Calculated properties

compound	space group	case	functional	remark	result	expt.
B2 Ir1 Os2 (103) surface	I4/mmm, tetragonal	-	RPBE	-	adsorption energy of atomic nitrogen at the GGA-RPBE level 0.11 eV; adsorption energy of atomic oxygen at the GGA-RPBE level -0.37 eV; nitrogen adsorption energy minus oxygen adsorption energy calculated with the RPBE functional 0.48 eV	-
Co1 Cs2 H6 Li1	P-3m1, trigonal	-	r²SCAN	-	net magnetization 0.0 μ_B/atom	-
WSe2:Nb ([Nb] = 10^20.6 cm⁻³, growth temperature 1100 °C, anion share 0.66)	-	-	VASP (PBEsol with hybrid band edges)	in holes, at the solubility limit	log10 of the maximum achievable doping in cm⁻³ 20.86	-
Si: the Si(001) surface with 1 N, 1 O and 1 Si added, structure adb1c7	-	-	our DFT code (PBEsol)	-	energy relative to the initial configuration -1.37 eV	-
B2 Ba1 Rh3 (10-11) surface	P6/mmm, hexagonal	-	GGA-PBE	-	surface energy per unit area 0.9 J m⁻²	-
BaCaSiS4	Pnma	-	an estimate of Eu²⁺'s light (r²SCAN+U ΔSCF and a learned potential's force constants, scaled to measurement)	-	predicted 5d → 4f emission energy Eem of Eu²⁺ 2.33 eV	-
Na2TeBr6	R-3	-	HSE	-	calculated smallest direct band-gap energy Eg,dir 3.31 eV	-
ZnO:Li ([Li] = 10^20.6 cm⁻³, growth temperature 1300 °C, anion share 1)	-	-	HSE (33% exact exchange) with charged-cell correction	-	acceptor level EA 0.499 eV	-
θ-copper dialuminide	I4/mcm, tetragonal	-	GGA-PBE	-	cell volume per atom 15 Å³/atom	volume 14.96 Å³/atom (diffraction)
Cs4 O3 Zn1	Aea2, orthorhombic	-	r²SCAN	-	D_calc 4.53 g cm⁻³; formation energy with respect to competing phases 43 meV/atom; E_coh 2.89 eV per atom	-
O3 Sb1 Tl1	Fd-3m, cubic	-	r²SCAN+rVV10	-	ΔHf -1.4 eV per atom	-
O1 Sc3 Zn1 (100) surface	Pm-3m, cubic	-	r²SCAN	-	surface energy per unit area 1.4 J m⁻²	-
HfO2: monoclinic HfO2 with 1 O and 1 H added, in charge state +1, structure 89bf3c	-	-	our DFT code (PBEsol)	-	energy relative to the initial configuration -0.38 eV	-
Al2 Ca1 Si2	P-3m1, trigonal	-	GGA-PBE	-	net magnetization 0.0 μ_B/atom	-
Au1 Cu1 Ho2 Pb2	P3m1, trigonal	-	r²SCAN	-	ΔHf -0.6 eV per atom	-
Cl|Si3|CN at −1% strain with 6×10¹² electrons per cm²	-	-	our DFT code (LDA, charged gate)	-	Stark-induced change in the band gap 3 meV	-
PdPtCu	I4mm	-	r²SCAN	-	calculated band gap Eg 0.0 eV	-
RbRh2As2	I4/mmm	(001) surface, another cut	r²SCAN+rVV10	-	surface energy per unit area 0.7 J m⁻²	-
SiO2: α-quartz with 1 F, 2 Ge and 2 O added, and 2 Si removed, in charge state −1, structure 9e20cc	-	-	r²SCAN	-	energy relative to the initial configuration -1.95 eV	-
Co1 Ge2 Th1 (131) surface	Cmcm, orthorhombic	-	r²SCAN	on (131), nearest to Co and Th	final-state energy for CH4 dissociation onto adjacent sites (r2SCAN) 0.79 eV	-
N2 S1 Ti3	P4/nmm, tetragonal	-	r²SCAN	-	net magnetization 0.0 μ_B/atom	-
MgTl	R-3m	(0001) surface	RPBE	relaxed again to a c axis 6% longer than its try's	adsorption energy of atomic hydrogen at the GGA-RPBE level 0.55 eV	-
Li2SO4 (lithium sulphate)	Cmcm, orthorhombic	-	PET-MAD corrected by r²SCAN, by classical dynamics	-	log σ_ion (or upper bound) for Li at T = 600 K and 2% Li-site vacancy concentration -1.09 log₁₀ of S/cm	-
Sr(HSeO3)2 (strontium hydrogen selenite)	P-1, triclinic	-	r²SCAN+rVV10	-	self-trapped hole level depth 2.79 eV; stabilisation energy of the self-trapped hole relative to the delocalised hole 1.05 eV	-